DFT results

## BaAg3 (Pmma)
r2SCAN+rVV10 results
formation energy from the elements: -0.16 eV atom⁻¹

## Ca9Pd (Pnma)
DFT (r2SCAN) results
formation energy from the elements: -0.17 eV atom⁻¹

## Ta2O3(SeO3)2 (C2/m)
r2SCAN+D4 results
formation energy from the elements: -2.05 eV atom⁻¹

## Zn2SnGeN4 (Pc)
r2SCANh results
formation energy from the elements: -0.22 eV atom⁻¹

## trigonal Mn2Sb2O7
r2SCAN+U results
formation energy from the elements: -1.81 eV atom⁻¹

## Ga2Sn (I41/amd)
DFT (r2SCAN) results
formation energy from the elements: 0.17 eV atom⁻¹

## Ga2As2Te5 (P-3m1)
rev-vdW-DF2 results
formation energy from the elements: -0.14 eV atom⁻¹

## α-SnO (P4/nmm)
HSE06+D3 results
formation energy from the elements: -1.29 eV atom⁻¹
observed: formation enthalpy -286 kJ/mol (tetragonal)

## half-Heusler LiCdAs (F-43m)
DFT (r2SCAN) results
formation energy from the elements: -0.59 eV atom⁻¹

## HfTeS (P2/m)
r2SCAN+rVV10 results
formation energy from the elements: -1.39 eV atom⁻¹

## NaCaNb2O6 (Pmn21)
DFT (r2SCAN) results
formation energy from the elements: -2.93 eV atom⁻¹

## HgCdS2 (P-4m2)
r2SCAN+rVV10 results
formation energy from the elements: -0.49 eV atom⁻¹

## Y2MoO6 (C2/c)
DFT (r2SCAN) results
formation energy from the elements: -3.21 eV atom⁻¹

## Ti6V4Fe19Si11 (P-4)
DFT (r2SCAN) results
formation energy from the elements: -0.39 eV atom⁻¹

## BaZn2O3 (Immm)
hybrid DFT (HSE06) results
formation energy from the elements: -1.88 eV atom⁻¹

## HfZr5N8 (P21/m)
DFT (r2SCAN) results
formation energy from the elements: -1.82 eV atom⁻¹

## CsBaP (Pnma)
r2SCAN+rVV10 results
formation energy from the elements: -0.93 eV atom⁻¹

## tetragonal ZnF2
DFT (r2SCAN) results
formation energy from the elements: -2.59 eV atom⁻¹
observed: formation enthalpy -764.4 kJ/mol (298 K, fluorine bomb calorimetry)

## In6Ga4Te25 (C2/m)
r2SCAN+rVV10 results
formation energy from the elements: -0.29 eV atom⁻¹

## Gd2CuMnO6 (P21/c)
r2SCAN+U results
formation energy from the elements: -2.66 eV atom⁻¹

## MgBe2S3 (Cc)
hybrid DFT (HSE06) results
formation energy from the elements: -1.26 eV atom⁻¹

## SrCa6Pd3O12 (P1)
DFT (r2SCAN) results
formation energy from the elements: -2.28 eV atom⁻¹

## PdGa (Pnma)
DFT (r2SCAN) results
formation energy from the elements: -0.56 eV atom⁻¹
observed: PdGa (P213): formation enthalpy -143.2 kJ/mol (powder, direct synthesis calorimetry)

## LiCu2PSe4 (I-4)
DFT (r2SCAN) results
formation energy from the elements: -0.42 eV atom⁻¹

## BeH2 (Ibam)
DFT (r2SCAN) results
formation energy from the elements: -0.04 eV atom⁻¹
observed: BeH2 (phase not stated): formation enthalpy -4.6 kcal/mol (298.15 K)

## AgCdInSiP2S2 (P-421m)
DFT (r2SCAN) results
formation energy from the elements: -0.44 eV atom⁻¹

## LiCuO (I41/acd)
DFT (r2SCAN) results
formation energy from the elements: -1.24 eV atom⁻¹
observed: LiCuO (I4/mmm): formation enthalpy -391.1 kJ/mol (powder, 298 K, HCl solution calorimetry at room temperature)

## Mg4VO5 (R-3m)
r2SCAN+U results
formation energy from the elements: -2.87 eV atom⁻¹

## Li5Ni4GaTi2O12 (C2)
DFT (r2SCAN) results
formation energy from the elements: -2.17 eV atom⁻¹

## Co2AlGe2 (P-4c2)
r2SCAN+rVV10 results
formation energy from the elements: -0.09 eV atom⁻¹

## Sc2HfPt3 (Cmcm)
DFT (r2SCAN) results
formation energy from the elements: -1.26 eV atom⁻¹

## K2HfTe2Cl (P-3m1)
DFT-PBEsol results
formation energy from the elements: -1.24 eV atom⁻¹